Computed values

* Y<sub>2</sub>HfTi<sub>3</sub>Ir<sub>4</sub> [C222], +0.8% uniaxial strain along [100]: r2SCAN a-axis length 6.105 angstrom, b-axis length 10.75 angstrom, unit cell dimension c 6.056 angstrom, calculated density 10.60 g/cc, mean nearest-neighbour distance 2.683 angstrom, d<sub>min</sub>(Hf–first shell) 2.616 angstrom
* Y<sub>2</sub>S<sub>2</sub>Se [Immm]: r2SCAN a-axis length 4.034 angstrom, b-axis length 5.380 angstrom, unit cell dimension c 12.73 angstrom, calculated density 3.857 g/cc, mean nearest-neighbour distance 2.753 angstrom, d<sub>min</sub>(S–first shell) 2.724 angstrom
* CsNa<sub>2</sub>BiBr<sub>6</sub> [R3], -2.4% biaxial strain in the (0001) plane: r2SCAN a-axis length 7.482 angstrom, unit cell dimension c 21.39 angstrom, calculated density 4.167 g/cc, mean nearest-neighbour distance 2.951 angstrom, d<sub>min</sub>(Na–first shell) 2.922 angstrom, maximum distance from Na to its first-shell neighbors 3.051 angstrom
* Ag<sub>2</sub>CdSnS<sub>3</sub>Se [Cm]: HSE06 a-axis length 8.271 angstrom, b-axis length 8.173 angstrom, unit cell dimension c 7.324 angstrom, calculated density 5.042 g/cc, mean nearest-neighbour distance 2.486 angstrom, lattice angle β of the conventional cell 124.2 degrees
* Ca<sub>4</sub>AsP<sub>11</sub> [P1], +1% biaxial strain in the (100) plane: r2SCAN a-axis length 5.877 angstrom, b-axis length 7.890 angstrom, unit cell dimension c 8.429 angstrom, calculated density 2.626 g/cc, mean nearest-neighbour distance 2.383 angstrom, d<sub>min</sub>(Ca–first shell) 2.904 angstrom
* LaNiBN [P4/nmm]: r2SCAN a-axis length 3.739 angstrom, calculated density 7.126 g/cc, mean nearest-neighbour distance 1.893 angstrom [lab value: a = 3.72, c = 7.59 Å]
* SrPd<sub>2</sub>Sn<sub>2</sub> [P-1]: PBEsol a-axis length 4.772 angstrom, b-axis length 4.760 angstrom, unit cell dimension c 6.275 angstrom, calculated density 7.666 g/cc, mean nearest-neighbour distance 2.763 angstrom, Sr–neighbour distance averaged over the 18 closest atoms 3.614 angstrom
* Al<sub>6</sub>P<sub>5</sub>As [P-4m2]: r2SCAN a-axis length 3.895 angstrom, unit cell dimension c 16.50 angstrom, calculated density 2.598 g/cc, mean nearest-neighbour distance 2.380 angstrom, d<sub>min</sub>(As–first shell) 2.431 angstrom, maximum distance from As to its first-shell neighbors 2.431 angstrom
* Ni<sub>2</sub>Ga [I4/mcm], at 8 GPa: r2SCAN a-axis length 5.339 angstrom, calculated density 8.982 g/cc, mean nearest-neighbour distance 2.326 angstrom, average Ga-site bond length (10 nearest neighbors) 2.374 angstrom
* Sc2Ag3 [I4/mmm], at 2.5 GPa: r2SCAN a-axis length 3.467 angstrom, unit cell dimension c 15.54 angstrom, calculated density 7.356 g/cc, mean nearest-neighbour distance 2.884 angstrom, d<sub>min</sub>(Sc–first shell) 2.872 angstrom, maximum distance from Sc to its first-shell neighbors 3.467 angstrom
* Ra<sub>2</sub>AuInO<sub>4</sub> [P4/mmm]: HSE06 a-axis length 4.216 angstrom, unit cell dimension c 8.568 angstrom, calculated density 9.026 g/cc, mean nearest-neighbour distance 2.259 angstrom, d<sub>min</sub>(In–first shell) 2.108 angstrom, maximum distance from In to its first-shell neighbors 2.286 angstrom
* KNO<sub>2</sub> [Cm]: r2SCAN a-axis length 7.425 angstrom, b-axis length 5.809 angstrom, unit cell dimension c 4.027 angstrom, calculated density 1.929 g/cc, mean nearest-neighbour distance 1.641 angstrom, lattice angle β of the conventional cell 122.5 degrees [lab value: density = 1.915 g/cm³ (monoclinic)]
* FeAsS [P2<sub>1</sub>/c], at 4.5 GPa: r2SCAN a-axis length 5.645 angstrom, b-axis length 5.594 angstrom, unit cell dimension c 5.665 angstrom, calculated density 6.514 g/cc, mean nearest-neighbour distance 2.225 angstrom, d<sub>min</sub>(Fe–first shell) 2.163 angstrom [lab value: FeAsS (P21/c): a = 5.761, b = 5.684, c = 5.767 Å (single crystal, 298 K, single-crystal X-ray diffraction, on the paper's own axes); FeAsS (arsenopyrite, P21/c) at ambient pressure: density = 6.07 g/cm³ (natural mineral)]
* Ca<sub>4</sub>TeSeF<sub>4</sub> [Cmmm], +2% biaxial strain in the (001) plane: HSE06 a-axis length 5.602 angstrom, b-axis length 12.66 angstrom, unit cell dimension c 5.408 angstrom, calculated density 3.834 g/cc, mean nearest-neighbour distance 2.534 angstrom, d<sub>min</sub>(F–first shell) 2.346 angstrom
* Ba4SrTe5 [R-3m], +1.2% uniaxial strain along [0001]: HSE06 a-axis length 4.913 angstrom, unit cell dimension c 61.14 angstrom, calculated density 4.970 g/cc, mean nearest-neighbour distance 3.482 angstrom, d<sub>min</sub>(Ba–first shell) 3.515 angstrom, maximum distance from Ba to its first-shell neighbors 3.516 angstrom
* Ca<sub>2</sub>SnO<sub>4</sub> [Pbam], at 6 GPa: r2SCAN a-axis length 5.677 angstrom, b-axis length 9.537 angstrom, unit cell dimension c 3.229 angstrom, calculated density 4.993 g/cc, mean nearest-neighbour distance 2.131 angstrom, d<sub>min</sub>(Ca–first shell) 2.316 angstrom [lab value: Ca2SnO4 (Pbam): a = 5.754, b = 9.702, c = 3.266 Å (diffraction, on the paper's own axes)]
* LaYCN<sub>2</sub>O<sub>2</sub> [P3m1]: HSE06 a-axis length 3.852 angstrom, unit cell dimension c 8.279 angstrom, calculated density 4.681 g/cc, mean nearest-neighbour distance 1.828 angstrom
* PtS [P4<sub>2</sub>/mmc], at 9 GPa: r2SCAN a-axis length 3.395 angstrom, unit cell dimension c 6.109 angstrom, calculated density 10.71 g/cc, mean nearest-neighbour distance 2.284 angstrom, d<sub>min</sub>(Pt–first shell) 2.284 angstrom, maximum distance from Pt to its first-shell neighbors 2.284 angstrom [lab value: PtS (cooperite, P42/mmc) at ambient pressure: a = 3.47, c = 6.11 Å (298 K, X-ray diffraction), density = 10.254 g/cm³ (X-ray)]
* PbGe [Cm], at 3 GPa: r2SCAN a-axis length 14.62 angstrom, b-axis length 4.237 angstrom, unit cell dimension c 6.379 angstrom, calculated density 7.813 g/cc, mean nearest-neighbour distance 2.570 angstrom, average Pb-site bond length (4 nearest neighbors) 2.812 angstrom
* TaPd2 [I4/mmm]: r2SCAN a-axis length 3.353 angstrom, unit cell dimension c 8.423 angstrom, calculated density 13.81 g/cc, mean nearest-neighbour distance 2.738 angstrom
* K<sub>2</sub>Ba<sub>2</sub>BiSb [P-4m2]: r2SCAN a-axis length 5.875 angstrom, unit cell dimension c 16.62 angstrom, calculated density 3.958 g/cc, mean nearest-neighbour distance 3.592 angstrom, d<sub>min</sub>(Sb–first shell) 3.581 angstrom, maximum distance from Sb to its first-shell neighbors 3.589 angstrom
* HfNi<sub>5</sub> [Cmmm], +1.5% biaxial strain in the (100) plane: r2SCAN a-axis length 3.580 angstrom, b-axis length 10.87 angstrom, unit cell dimension c 3.708 angstrom, calculated density 10.86 g/cc, mean nearest-neighbour distance 2.490 angstrom, d<sub>min</sub>(Hf–first shell) 2.577 angstrom
* ordered ZrS₀.₅Se₀.₅Te [P3m1, trigonal], under uniaxial strain of +0.8% in the [11-20] direction: r2SCAN+D3(BJ) a-axis length 3.762 angstrom, unit cell dimension c 13.33 angstrom, calculated density 5.544 g/cc, mean nearest-neighbour distance 2.772 angstrom, d<sub>min</sub>(S–first shell) 2.615 angstrom, maximum distance from S to its first-shell neighbors 2.619 angstrom
* GaAlN<sub>2</sub> [Cm]: r2SCAN a-axis length 11.54 angstrom, b-axis length 3.145 angstrom, unit cell dimension c 5.441 angstrom, calculated density 4.755 g/cc, mean nearest-neighbour distance 1.902 angstrom, lattice angle β of the conventional cell 118.1 degrees
* Mg<sub>2</sub>Hg<sub>5</sub>S<sub>7</sub> [R3m]: HSE06 a-axis length 4.143 angstrom, unit cell dimension c 70.64 angstrom, calculated density 6.053 g/cc, mean nearest-neighbour distance 2.516 angstrom, d<sub>min</sub>(Mg–first shell) 2.453 angstrom, maximum distance from Mg to its first-shell neighbors 2.490 angstrom
* Sn<sub>3</sub>Si<sub>7</sub> [I-4m2], -0.5% biaxial strain in the (001) plane: r2SCAN a-axis length 4.040 angstrom, unit cell dimension c 29.25 angstrom, calculated density 3.845 g/cc, mean nearest-neighbour distance 2.465 angstrom, d<sub>min</sub>(Si–first shell) 2.399 angstrom, maximum distance from Si to its first-shell neighbors 2.557 angstrom
* CaNi<sub>2</sub>AgZn<sub>2</sub> [P-3m1]: r2SCAN a-axis length 4.195 angstrom, unit cell dimension c 6.525 angstrom, calculated density 6.615 g/cc, mean nearest-neighbour distance 2.587 angstrom
* HfSiO<sub>4</sub> [I4<sub>1</sub>/amd]: r2SCAN a-axis length 6.582 angstrom, unit cell dimension c 5.972 angstrom, calculated density 6.947 g/cc, mean nearest-neighbour distance 1.705 angstrom, d<sub>min</sub>(Si–first shell) 1.623 angstrom, maximum distance from Si to its first-shell neighbors 1.623 angstrom [lab value: a = 6.573 Å (zircon type (hafnon), synthetic), density = 7 g/cm³ (tetragonal, 298 K)]
* Mg2Ge [P-62m]: r2SCAN a-axis length 7.097 angstrom, unit cell dimension c 4.100 angstrom, calculated density 3.377 g/cc, mean nearest-neighbour distance 2.753 angstrom [lab value: Mg2Ge (cubic, Fm-3m): density = 3.09 g/cm³]
* HfZr<sub>3</sub>Se<sub>6</sub>Te<sub>2</sub> [P3m1], +1.5% biaxial strain in the (0001) plane: r2SCAN+D3(BJ) a-axis length 3.881 angstrom, unit cell dimension c 25.19 angstrom, calculated density 5.971 g/cc, mean nearest-neighbour distance 2.730 angstrom, d<sub>min</sub>(Te–first shell) 2.886 angstrom, maximum distance from Te to its first-shell neighbors 2.912 angstrom
* Sc<sub>2</sub>SiO<sub>5</sub> [I4<sub>1</sub>/amd]: r2SCAN a-axis length 5.585 angstrom, unit cell dimension c 12.72 angstrom, calculated density 3.315 g/cc, mean nearest-neighbour distance 1.814 angstrom [lab value: Sc2SiO5 (C2/c): density = 3.49 g/cm³]
* CsLi2Sb [R-3m]: HSE06 a-axis length 4.801 angstrom, unit cell dimension c 19.41 angstrom, calculated density 3.452 g/cc, mean nearest-neighbour distance 2.965 angstrom